Computed values

According to DFT-PBEsol, orthorhombic HfZrMo$_2$N$_4$ (No. 25) (+2% biaxial strain parallel to (001)) has a volume of 10.9 Å³/atom.
According to DFT-PBEsol, tetragonal Gd$_2$MnFeSi$_2$ (No. 115) has an E$_{form}$ of -0.63 eV/atom.
According to TPSS, TaNb2WRu2 (P4mm) (+1.5% biaxial strain in the (110) plane, other dimensions held) has a density of states within about 0.2 eV of the Fermi energy of 0.871 states/eV per atom.
At the SevenNet-0 (machine-learned potential) level, monoclinic HfZrTa$_3$NbC$_6$ (No. 8) ([001] axis strained uniaxially by +1.5%) shows an energy difference ΔE with respect to the unstrained lattice of 2.497 meV atom⁻¹ and a uniaxial stress σ (positive in tension) of 4.558 GPa.
At the rVV10 level, orthorhombic WS$_2$ (tungsten disulfide) (No. 62) shows a density ρ of 7.195 g cm⁻³, an average nearest-neighbour interatomic distance of 2.444 Å, a lattice parameter a of 5.777 Å, a b-axis length of 3.282 Å, a c of 12.07 Å and an average distance from the S site to its 3 nearest neighbors of 2.472 Å. In experiments on WS2 (C7, P63/mmc), the density is 7.5 g/cm³.
According to rSCAN, tetragonal ordered Ga$_{0.5}$Al$_{0.5}$P (No. 115) (+2.4% biaxial strain parallel to (110)) has an energy difference ΔE with respect to the unstrained lattice of 10.10 meV atom⁻¹ and a mean biaxial stress (tension positive) of 3.246 GPa.
According to MACE-MPA-0 (machine-learned potential), trigonal Zn3SSeTe (P3m1, #156) has a Voigt–Reuss–Hill shear modulus of 22.49 GPa, a Hill Young's modulus E$_H$ of 58.85 GPa, an elastic stiffness constant C$_{11}$ of 85.44 GPa, an elastic stiffness constant C$_{12}$ of 34.59 GPa, an elastic stiffness constant C$_{13}$ of 29.75 GPa and an elastic stiffness constant C$_{33}$ of 102.5 GPa.
At the DFT-PBE level, tetragonal PtNiCu$_6$ (No. 123) (+4.5% biaxial strain parallel to (001)) shows a (001) out-of-plane strain of -7.276 %.
According to DFT-PBEsol, MgAgAs-type TiPtGe (-1% biaxial strain parallel to (111)) has a lattice parameter a of 5.896 Å, a density ρ of 10.23 g cm⁻³, an average nearest-neighbour interatomic distance of 2.548 Å, a shortest Pt–neighbor distance in the first coordination shell of 2.548 Å, a maximum first-shell bond length around platinum of 2.570 Å and a (111) out-of-plane strain of 0.809 %. As measured, unstrained TiPtGe (F-43m) has a = 5.935 Å (powder, diffraction).
According to DFT-HSE06, tetragonal AlBP$_2$ (No. 115) has a computed E$_g$ of 1.32 eV.
At the DFT-PBEsol level, orthorhombic Mg$_2$Cu$_2$SiGeO$_8$ (No. 44) (+1.2% biaxial strain parallel to (100)) shows a maximum first-shell bond length around silicon of 1.682 Å and a (100) out-of-plane strain of -0.970 %.
At the PW91 level, Ru3NiGeSi3 (Pm) shows an E$_{form}$ of -0.43 eV/atom.